Computed values

[r2SCAN meta-GGA] orthorhombic Al5Mo7N14 in C222_1, #20, (111) face: surface energy γ = 2.6 J/m2
[HSE06 hybrid DFT] hexagonal AlCdF6Na in P6_322, #182: calculated minimum direct energy gap = 7.39 eV
[HSE06+D3] Cd5Se4S in P3m1: cell volume per atom = 27 Å³/atom
[r2SCAN meta-GGA] triclinic Mn7O48P12W in P1, #1: compression modulus = 80 GPa
[r2SCAN meta-GGA] monoclinic PdW2 in C2/m, #12, (001) face: surface energy γ = 1.4 J/m2
[GGA-PBEsol] monoclinic As3C8Sn3Ta3Ti9 in Pm, #6: heat of formation = -0.8 eV/atom
[r2SCAN+rVV10, without spin-orbit coupling, over all directions] Dy3CdO2(BH4)2Br4F in P3: m_e* = 1.26 m₀
[r2SCAN+rVV10] GeS in Pm: cell volume per atom = 21 Å³/atom [measured: GeS (Pnma): volume 20.48 Å³/atom (diffraction)]
[r2SCAN meta-GGA] triclinic KS2Sb in P1, #1: modulus of rigidity (G) = 7 GPa, Young's modulus E = 17 GPa
[r2SCAN meta-GGA] LiSrCaMg2AlN4 in P21/m, (201) surface: surface energy γ = 1.1 J/m2
[r2SCAN+rVV10] orthorhombic CaGeO4Pb in Pnma, #62, (100) face: E_vac − E_VBM = 5.2 eV
[r2SCAN meta-GGA] tetragonal AlGe3O16V8 in P-4m2, #115: compression modulus = 200 GPa
[HSE06 hybrid DFT] CoMnSnF6 in R3: calculated minimum direct energy gap = 4.91 eV, D_calc = 4.10 g/cm^3, energy above the convex hull of competing phases = 63 meV atom⁻¹
[r2SCAN meta-GGA] Ni2Sn4Te in P-3m1: cell volume per atom = 23 Å³/atom
[r2SCAN meta-GGA] ZnBe3Te4 in I-42m: r2SCAN electronic dielectric constant = 7.15
[derived from a search for surface states (r2SCAN)] orthorhombic AlC3NSi3 in Pmn2_1, #31 (remark: may differ on a face or cut of like energy): bulk bandgap retention at the surface with a semilocal functional = 100 %